crystal; symmetry; system; method; remark; highest Γ-point phonon frequency [cm-1]; measured
AlGa₇P₂As₆; R3, #146; -; GFN1-xTB (tight binding); without LO-TO splitting; 388; -
Ga₂TeSe; P-6m2, #187; external pressure of 1 GPa; PET-MAD-S 1.6+D3(BJ) (machine-learned potential); without LO-TO splitting; 310; -
InGaAlAs3; P3m1; +0.75% uniaxial strain along [11-20]; GFN1-xTB (tight binding); without LO-TO splitting; 325; -
MoTiN₂; R-3m, #166; -; PET-OMAD-S (machine-learned potential); without LO-TO splitting; 585; -
titanium monoaluminide; P-6m2, #187; biaxially strained by +3% in the (0001) plane; DFT (r2SCAN); without LO-TO splitting; 356; -
Sr2MgWO6; I4/m; -; DFT (r2SCAN); without LO-TO splitting; 853; highest zone-centre phonon 857 cm⁻¹ (powder, Raman)
HfSc₂SiO₇; Cm, #8; -; SevenNet-l3i5 (machine-learned potential); without LO-TO splitting; 1005; -
HgCdTe₂; P-4m2, #115; uniaxial strain ∥ [100]: -2%; DFT-PBEsol; without LO-TO splitting; 148; -
Mo2S3Se; P3m1; +1.5% uniaxial strain along [1-100]; PBE+D3(BJ); without LO-TO splitting; 458; -
CaSrNCl; R3m, #160; (0001) in-plane biaxial strain of +3.6%, no out-of-plane cell relaxation; DFT-PBE; without LO-TO splitting; 362; -
AlRh₂Ti; P4/mmm, #123; -; MACE-MPA-0 (machine-learned potential); without LO-TO splitting; 289; -
GaBAsSb; P3m1, #156; -; DFT (LDA); without LO-TO splitting; 722; -
AlInPAs; R3m, #160; [1-100]–[0001] shear strain: +6.75%; PBE+D3; without LO-TO splitting; 379; -
WMoS6; P4/mmm; -; PET-OMAD-S (machine-learned potential); without LO-TO splitting; 437; -
ScInN₂; P-4m2, #115; constrained to the InGaN₂ lattice; DFT-PBE; without LO-TO splitting; 658; -
WZrC₂; P-6m2, #187; -; DFT-PBE; without LO-TO splitting; 726; -
tetradymite-type Sb2SeTe2; R-3m; -2% biaxial strain in the (0001) plane; DFT (LDA); without LO-TO splitting; 188; unstrained Sb2SeTe2 (rhombohedral tetradymite-type, R-3m): highest zone-centre phonon 168 cm⁻¹ (300 K, polarised micro-Raman)
AlCuAg₂; P4/mmm, #123; -; DFT-PBEsol; without LO-TO splitting; 258; -
chalcopyrite lithium indium ditelluride; -; (001) in-plane biaxial strain of +4.5%, no out-of-plane cell relaxation; SevenNet-l3i5 (machine-learned potential); without LO-TO splitting; 258; -
tetragonal CoLa₂O₄; I4/mmm, #139; -; SevenNet-l3i5 (machine-learned potential); without LO-TO splitting; 577; -
Pb₂CGe; P-4m2, #115; -; DFT (r2SCAN); without LO-TO splitting; 431; -
ZrCu; Pm-3m; -; PET-OMat-S (machine-learned potential); without LO-TO splitting; 156; -
CrAuO₂; R-3m, #166; -; DFT-PBEsol; "not the ground state; without LO-TO splitting"; 618; -
GaSc₃N; Pm-3m, #221; -; MACE-MPA-0 (machine-learned potential); without LO-TO splitting; 431; -
Ni₃SO₆; R3, #146; -; DFT-PBEsol; "not the ground state; without LO-TO splitting"; 662; -
Cd₂PI; R3m, #160; biaxially strained by -0.75% in the (0001) plane; PET-OMat-S+D3(BJ) (machine-learned potential); without LO-TO splitting; 303; -
arsenic(V) chloride; P2₁/c, #14; -; PBE+D3(BJ); without LO-TO splitting; 400; -
In₄CuAg; I422, #97; -; vdW-DF-C09; without LO-TO splitting; 206; -
IrCu; P-6m2; +0.75% biaxial strain in the (0001) plane; PET-OMat-S (machine-learned potential); without LO-TO splitting; 232; -
BiAgO₂; C2/c, #15; constrained to the NaBiO₂ lattice; DFT-PBE; without LO-TO splitting; 440; -
CuPt-type GaInP₂; -; uniaxial strain ∥ [0001]: +1%; GFN1-xTB (tight binding); without LO-TO splitting; 341; unstrained GaInP2 (alloy, F-43m): highest zone-centre phonon 372 cm⁻¹ (infrared transmission)
AlB2-type HfB2; P6/mmm; -; DFT-PBE; without LO-TO splitting; 801; -